Calculated properties

Calculations on a (110)-oriented surface of monoclinic AgMnBr3 (#12) (film thickness 11.5 Å) with r2SCAN+rVV10 (remark: doubtful: the result may have an error that comes from the set-up or the analysis) yield a largest atomic spin magnetic moment of 4.621 μ_B.

With r2SCAN meta-GGA, we obtain for tetragonal HfTaSi (#139) a heat of formation of -0.7 eV per atom.

Calculations on a neutral vacancy on the Si sublattice (VSi) (site 2 of 3) in trigonal Sn3Ge2Si3 (#156) (pure-element reservoirs, 32-atom supercell) with r2SCAN+SOC (remark: doubtful: it includes the strain energy of another functional's geometry) yield a formation energy E_f of 1.3 eV.

Calculations on a (010)-oriented surface of monoclinic Ti3VC2N2 (#8) (film thickness 4.5 Å) with r2SCAN meta-GGA yield a DOS near E_F (about ±0.2 eV) of 0.405 states/eV per atom.

Calculations on a (001)-oriented surface of orthorhombic Ta2NbC3 (#63) (film thickness 4.4 Å) with r2SCAN meta-GGA yield a DOS near E_F (about ±0.2 eV) of 0.325 states/eV per atom.

Calculations on cubic ScPtAgZn (#216) with HSE06 hybrid DFT (remark: doubtful: it includes the strain energy of another functional's geometry) yield a heat of formation of -0.7 eV per atom.

With r2SCAN meta-GGA, we obtain for a Cu-for-Al substitution (CuAl) (next to 3 C) in rhombohedral Al6C3N2 (#166) (16.7% Cu doping) an a-axis lattice constant of 3.192 Å, a length of lattice vector c of 41.56 Å, a mean dopant-site bond length (CN = 3) of 1.952 Å and a relative change in mean atomic volume of -0.845 %.

With r2SCAN meta-GGA, we obtain for a C-for-O substitution (CO) (1-fold site) in tetragonal PbTiO3 (#99) (1 in every 18 substituted) an a-axis lattice constant of 3.838 Å, a length of lattice vector c of 4.535 Å, a mean distance between the dopant and the closest atom of 2.024 Å and a relative change in mean atomic volume of 0.851 %.

With HSEsol, we obtain for a (110)-oriented surface of tetragonal Ti5Ru4Al (#123) (film thickness 8.7 Å) a theoretical band gap of 0.0 eV.

With HSE06 hybrid DFT, we obtain for a F-for-O substitution (FO) in tetragonal BaSr3Sb2O (#107) (1 in every 5 substituted) a substitution energy E_sub of 0.2 eV.

With DFT (PBEsol), we obtain for tetragonal MnCo4Ge6 (#121) a theoretical band gap of 0.0 eV.

Calculations on an As-for-Te substitution (AsTe) (site 3 of 3) in monoclinic Cu2SiTe3 (#9) (1 in every 18 substituted) with DFT (PBEsol) yield a substitution energy E_sub of 0.4 eV.

With DFT (PBEsol), we obtain for a (100)-oriented surface of tetragonal Ta6VFe (#139) (film thickness 11.2 Å) a γ_surf of 2.7 J/m^2.

Calculations on a neutral Se vacancy (site 1 of 2) in Zn4SSe3 (I-42m) (32-atom cell, from the pure elements) with HSE06 hybrid DFT (remark: doubtful: it includes the strain energy of another functional's geometry) yield a formation energy E_f of 3.7 eV.

With HSE06 hybrid DFT, we obtain for the (100) surface of In2GaAlTe4 (I-42m) (16.6 Å film) (remark: doubtful: the cells may differ in a second way, such as a distortion that only some of them made, so their differences needn't come from the stated change) an ionisation energy of 5.4 eV.

With vdW-DF-C09, we obtain for the neutral S self-interstitial (S(i)) in rhombohedral Mo3S3I (#148) (28-site supercell) a DOS near E_F (about ±0.4 eV) of 0.475 states/eV per atom.

Calculations on an In-for-Zn substitution (InZn) (8-fold site) in hexagonal BaMg6Zn4 (#187) (1 in every 12 substituted) with DFT (PBEsol) yield a DOS near E_F (about ±0.4 eV) of 0.394 states/eV per atom.

Calculations on trigonal Y2ScN3 (#164) with DFT (PBEsol) yield a heat of formation of -1.9 eV per atom.

Calculations on a (100)-oriented surface of tetragonal PbTe3 (#129) (film thickness 8.9 Å) with HSE12 yield a theoretical band gap of 0.0 eV.

Calculations on Mn2HfWO8 (Cmmm) with DFT (PBEsol) (remark: not the ground state) yield a Debye temperature derived from elastic moduli of 474.7 K.

With DFT-LDA, we obtain for a (001)-oriented surface of orthorhombic Sc2S3 (#70) (film thickness 5.5 Å) an ionisation energy of 5.6 eV.

Calculations on a (001) thin film of Zr3As2 (approx. thickness 10 Å, Ti instead of the outermost Zr) with r2SCAN meta-GGA yield a DOS near E_F (about ±0.2 eV) of 0.610 states/eV per atom, a spin polarisation near the Fermi level of 2.09 % and a largest atomic spin magnetic moment of 0.691 μ_B.

Calculations on a (010)-oriented surface of orthorhombic Y2PdGe (#38) (film thickness 11.6 Å) with HSE06 hybrid DFT yield a theoretical band gap of 0.0 eV.

With MACE-MPA-0 (machine-learned potential), we obtain for a P-for-N substitution (PN) (5-fold site) in orthorhombic CsLi2H6N3 (#63) (1 in every 12 substituted) a substitution energy E_sub of 0.8 eV.

Calculations on TiPtO4 (I41md) with DFT (PBEsol) yield a m_h* (harmonic average over directions) of 1.372 mₑ.

With r2SCAN meta-GGA, we obtain for a Bi-for-Sn substitution (BiSn) in trigonal Ba3HfSn2O9 (#164) (16.7% Bi doping) an a-axis lattice constant of 5.904 Å, a length of lattice vector c of 7.229 Å, a mean dopant-site bond length (CN = 6) of 2.182 Å and a relative change in mean atomic volume of 2.087 %.

With HSE06 hybrid DFT, we obtain for the (110) surface of Co5Ga4Al (P4/mmm) (4.0 Å film) a net spin moment of 0.8 μB per atom.

Calculations on a Ti-for-Sn substitution (TiSn) in chalcopyrite-type ZnSnP2 (1 in every 10 substituted) with r2SCAN+rVV10 yield a theoretical width of the largest electronic gap close to E_F of 1.028 eV and a theoretical occupied-unoccupied gap of 1.028 eV. Measurements on undoped ZnSnP2 (chalcopyrite, I-42d) find a band gap of 1.66 eV (at Γ).

With DFT (PBEsol), we obtain for a neutral B interstitial in La2AgGa2 (C2/m) (30-atom cell, from the pure elements) a formation energy E_f of 1.1 eV.

Calculations on monoclinic Mg4Pt2Ag5Pd (#8) with MACE-MPA-0 (machine-learned potential) yield a heat of formation of -0.4 eV per atom.

Calculations on a (010)-oriented surface of monoclinic Ni3Sb2As2 (#14) (film thickness 9.5 Å) with r2SCAN meta-GGA yield a γ_surf of 0.8 J/m^2.

With MACE-MPA-0 (machine-learned potential), we obtain for L12 ZrAl3 (#221) a volume of 17 Å^3/atom. Measurements on ZrAl3 (I4/mmm) find a volume of 17.34 Å³/atom (diffraction).